| crystal | space group | case | theory | remark | result | experimental value |
|---|---|---|---|---|---|---|
| half-Heusler MgPdSb | F-43m | (110) facet, 19.9 Å slab | HISS | doubtful: it includes the strain energy of another functional's geometry | surface energy per unit area 1.0 J/m2 | - |
| Sc2ZnAl | P4/mmm | - | PET-MAD-S 1.6 (machine-learned potential) | - | elastic stiffness constant C44 75.45 GPa; Poisson's ratio (Hill) 0.235; polycrystalline P-wave velocity 5.878 km/s; vt (polycrystal) 3.461 km/s; Debye temperature from elastic constants 428.7 K | - |
| La4Cu2O | I4/mmm | (100) facet, 4.9 Å slab | HSE06 hybrid DFT | - | density of states within about 0.2 eV of the Fermi energy 0.986 states/eV per atom | - |
| Mo3Ir | Pm-3n | Hf substituting for Mo (HfMo), 1-in-24 replacement | r²SCAN+SOC | doubtful: it includes the strain energy of another functional's geometry | substitution energy -0.7 eV | - |
| Sc5PdGa4 | P4/mmm | (110) facet, 9.4 Å slab | BEEF-vdW | - | work function Φ 3.9 eV | - |
| RbNaMg2P2 | P4mm | Sr substituting for Rb, 1 in 8 | PET-OMat-S (machine-learned potential) | - | substitution energy -0.7 eV | - |
| AlB3PSb2As | Pm | - | DFT (PBEsol) | - | calculated VBM–CBM gap 0.0 eV | - |
| ZnWO4 | P2/c | Fe substituting for Zn (FeZn), 1-in-4 replacement | WC | doubtful: it includes the strain energy of another functional's geometry | substitution energy 1.1 eV | - |
| Cr | Pm-3n | (001) facet, 6.2 Å slab | HSE06 hybrid DFT | - | calculated VBM–CBM gap 0.0 eV | bulk Cr (Im-3m): band gap 0 eV (a metal, no gap) |
| Ba2Y2O5 | C2/m | - | MACE-MPA-0+D3(BJ) (machine-learned potential) | - | volume per atom 18 Å^3/atom | - |
| Ga4AlPSb4 | R3m | (11-20) facet, 8.5 Å slab | r2SCAN meta-GGA | - | ⟨dNN⟩ 2.552 Å; separation of the film's two opposite outermost atomic planes 7.175 Å; shortest interatomic distance 2.317 Å | - |
| Ga4BP4Sb | R3m | (11-20) facet, 5.7 Å slab | DFT-LDA | - | calculated VBM–CBM gap 0.0 eV | - |
| Ba3InSe4Br | Fmmm | I substituting for Br, 1 in 4 | BEEF-vdW | doubtful: it includes the strain energy of another functional's geometry | substitution energy 0.8 eV | - |
| Fe3Co2Ni3 | P4mm | - | DFT (PBEsol) | - | B0 207 GPa | - |
| B2 RuSi | - | W substituting for Si (WSi), 1-in-16 replacement | r2SCAN meta-GGA | - | substitution energy 3.0 eV | - |
| MgPtSn | P-62m | Al substituting for Pt (next to 3 Mg and 6 Sn), 1 in 9 | DFT-LDA | doubtful: it includes the strain energy of another functional's geometry | substitution energy 2.2 eV | - |
| Cs2MgBr4 | I4/mmm | - | DFT (PBEsol) | - | elastic stiffness constant C13 9.64 GPa; elastic stiffness constant C33 33.11 GPa; elastic stiffness constant C44 3.62 GPa; Poisson's ratio (Hill) 0.314; polycrystalline P-wave velocity 2.597 km/s; vt (polycrystal) 1.352 km/s | - |
| Nb4Pd5 | I4/mmm | neutral Nb monovacancy (VNb), supercell of 27 atoms | OFR2 | - | density of states within about 0.4 eV of the Fermi energy 0.856 states/eV per atom | - |
| Pd2Sn4Sb | R-3m | Cu substituting for Pd, 1 in 8 | DFT (PBEsol) | - | density of states within about 0.4 eV of the Fermi energy 0.464 states/eV per atom | - |
| BaRh2Si2 | P2_1/c | Co substituting for Rh (CoRh) (site 2 of 2), 6.25% Co doping | r2SCAN meta-GGA | - | density of states within about 0.4 eV of the Fermi energy 0.319 states/eV per atom | - |
| V5B2P | I4/mcm | neutral vanadium monovacancy (v_V) (14-fold site), supercell of 32 atoms | r2SCAN meta-GGA | - | mean radial displacement of the defect's first coordination shell (positive outward) -0.020 Å; largest displacement magnitude among host-lattice atoms 0.073 Å | - |
| NbNi9Si2 | P4/mmm | Pd substituting for Ni (PdNi) (site 1 of 4), 1-in-36 replacement | DFT (PBEsol) | - | density of states within about 0.4 eV of the Fermi energy 0.533 states/eV per atom | - |
| MgNi4P2 | P42/mnm | Cd substituting for Mg, 1 in 4 | DFT-LDA | doubtful: it includes the strain energy of another functional's geometry | substitution energy 1.8 eV | - |
| Mg5Hf3 | P4/mmm | (110) facet, 6.6 Å slab | DFT (PBEsol) | - | density of states within about 0.2 eV of the Fermi energy 0.968 states/eV per atom | - |
| Ti2NbAl9 | Immm | neutral Al vacancy (site 3 of 4), 36-atom cell | r2SCAN meta-GGA | - | density of states within about 0.4 eV of the Fermi energy 0.426 states/eV per atom | - |
| Zr2Pt3Si4 | Cmce | (110) facet, 10.1 Å slab | HSE06 hybrid DFT | doubtful: it includes the strain energy of another functional's geometry | surface energy per unit area 1.5 J/m2 | - |
| In5Ga3Te4Se4 | Cm | neutral Ga-on-In antisite (site 1 of 5), 48-atom cell, from the pure elements | PET-OMat-S+D3(BJ) (machine-learned potential) | - | formation energy 0.1 eV | - |
| YTlGeBr6 | P312 | (11-20) facet, 3.6 Å slab | HSE06 hybrid DFT | doubtful: the cell's symmetry or starting geometry may have kept it from a lower structure | surface energy per unit area 0.1 J/m2 | - |
| Ru2Al3 | I4/mmm | - | DFT-LDA | - | density of states within about 0.4 eV of the Fermi energy 0.350 states/eV per atom | - |
| CaAu2GaAl | - | (100) film, t ≈ 8 Å, outermost Al atoms replaced with Zn | MS-B86bl | - | density of states within about 0.2 eV of the Fermi energy 0.514 states/eV per atom | - |
| Ni4Au2Sn7 | - | (001) film, slab thickness of about 8 Å, surface indexed in the ordered cell | DFT (PBEsol) | - | cell parameter a 4.169 Å; unit-cell parameter b 14.42 Å; ⟨dNN⟩ 2.547 Å; thickness between the outermost atoms 6.915 Å | - |
| PdSnS | P2_13 | neutral S monovacancy (VS), relative to the pure elements, supercell of 24 atoms | MACE-MPA-0+D3(BJ) (machine-learned potential) | - | formation energy 2.2 eV | - |